DFT results

Compound & Symmetry & Case & observed & Theory & Remark & Result \\
\hline
Cu$_3$SbTe$_2$S$_2$ & #35 & - & - & SevenNet-0 (machine-learned potential) & doubtful: it relaxed to a cell whose proportions differ from the given one's by over 8% & enthalpy of formation -0.17 eV/atom \\
TiSiO4 & Cmmm & at 5 GPa & - & DFT-HSE06 & - & theoretical smallest valence-to-conduction band gap at the same k-point 2.688 eV \\
CuAuGa$_2$S$_4$ & #82 & - & - & DFT-PBEsol & - & volume 19.5 Å3/atom \\
Al$_3$AsSb$_2$ & #164 & - & - & PET-MAD-S 1.6 (machine-learned potential) & - & bulk modulus B 72 GPa \\
zinc-blende mercuric selenide & - & (110) plane strained biaxially by -1% & unstrained HgSe (F-43m): volume 28.07 Å³/atom (diffraction) & PET-OMat-S (machine-learned potential) & - & volume 30.5 Å3/atom \\
Ba$_2$CaSeO$_6$ & #225 & - & - & MS2 & - & volume 13.8 Å3/atom \\
ZrPtSSe$_3$ & #156 & (0001) plane strained biaxially by +2.25% & - & r2SCAN+D3(BJ) & - & theoretical smallest valence-to-conduction band gap at the same k-point 0.716 eV \\
germanium ditelluride (GeTe$_2$) & #139 & - & - & rVV10 & - & enthalpy of formation 0.02 eV/atom \\
CdAl$_2$SeTe$_3$ & #1 & - & - & DFT-PBEsol & - & enthalpy of formation -0.49 eV/atom \\
NaAlPH & #186 & under 10 GPa & - & DFT-r2SCAN & - & theoretical electronic band gap 2.29 eV \\
Ga2AlNSb2 & Imm2 & - & - & optB86b-vdW & - & enthalpy of formation -0.16 eV/atom \\
SrAg$_2$S$_2$ & #141 & [110] axis strained uniaxially by +2% & - & DFT-r2SCAN & without LO-TO splitting & ω$_{max}$(Γ) 340 cm-1 \\
gamma′-Ni3Al & Pm-3m & +3.6% biaxial strain in the (110) plane, other dimensions held & - & EAM (force field) & without LO-TO splitting & ω$_{max}$(Γ) 359 cm-1 \\
LiIrBi$_2$O$_6$ & #146 & (11$\bar{2}$0) plane strained biaxially by -3.6% & - & optB86b-vdW & - & D(E) averaged from about 0.2 eV below to about 0.2 eV above E$_F$ 0.486 states/eV per atom \\
InGaAl4Te6 & Cm & - & - & rMGGAC & doubtful & average electron effective mass 0.46 m0 \\
In$_2$Au$_2$Pd & #164 & - & - & DFT-PBEsol & - & ρ$_{0λ}$ along c 9.842 10⁻¹⁶ Ω m² \\